{"compound": "CrB-type tantalum monoboride", "system": "ε_biax = +1.6% in the (001) plane, all other strains zero", "method": "HSE06", "remark": "without LO-TO splitting", "highest phonon wavenumber at q = 0 (without LO–TO splitting) [cm^-1]": 604}
{"compound": "B2 CoFe", "method": "EAM (force field)", "atomic volume [Å³/atom]": 11, "experiment": "volume 11.66 Å³/atom (diffraction)"}
{"compound": "lead sulfide (PbS)", "space_group": "#11", "system": "external pressure of 6 GPa", "method": "LDA", "atomic volume [Å³/atom]": 24, "experiment": "PbS (Fm-3m) at ambient pressure: volume 26.06 Å³/atom (250 K, diffraction)"}
{"compound": "GaAlPN", "space_group": "#25", "method": "BLYP", "density of states N(E) averaged over approximately EF ± 0.2 eV [states/eV per atom]": 0.044}